{"formula": "Hf6MoAl intermetallic", "sg": "I4/mmm", "case": "(100) face, 6.8 Å film", "xc": "r2SCAN", "work function [eV]": 4.13}
{"formula": "lanthanum rhodium platinum silicide (La2RhPt3Si4)", "sg": "P-4m2", "case": "nickel on the silicon site (site 3 of 3), 12.5% Ni", "xc": "r2SCAN", "remark": "doubtful: the average over energy may be far from the value at the Fermi level itself, and can even change the other way", "density of states within about 0.4 eV of the Fermi level [states/eV per atom]": 0.514}
{"formula": "Co6AlAgCu6 intermetallic", "sg": "Pm", "xc": "LDA", "remark": "doubtful: it includes the strain energy of another functional's geometry", "formation energy [eV/atom]": 0.08}
{"formula": "AlB2 (aluminium diboride)", "sg": "P6/mmm", "case": "gold on the aluminum site, 12.5% Au", "xc": "LDA", "density of states within about 0.4 eV of the Fermi level [states/eV per atom]": 0.152}
{"formula": "WSSe", "sg": "Pnnm", "xc": "HSE06+D3(BJ)", "calculated widest gap near the Fermi level [eV]": 1.486, "calculated gap between filled and empty levels [eV]": 1.486, "measured": "WSSe (P3m1): optical gap = 1.89 eV (film, 1 layer, 4 K, reflectance contrast and photoluminescence)"}
{"formula": "Co2Ni3Al2 intermetallic", "sg": "C2/m", "case": "(001) face, 11.2 Å film", "xc": "HSE06", "calculated band gap [eV]": 0.00}
{"formula": "titanium tungsten silicide (Ti2WSi2)", "case": "thin (101)-oriented layer, about 11 Å thick (on the ordered crystal's own axes), with Hf for the outermost Ti", "xc": "PBEsol", "density of states within about 0.2 eV of the Fermi level [states/eV per atom]": 0.520}
{"formula": "Co3PdPtNi3 intermetallic", "sg": "Fmmm", "xc": "EAM (force field)", "bulk modulus [GPa]": 189}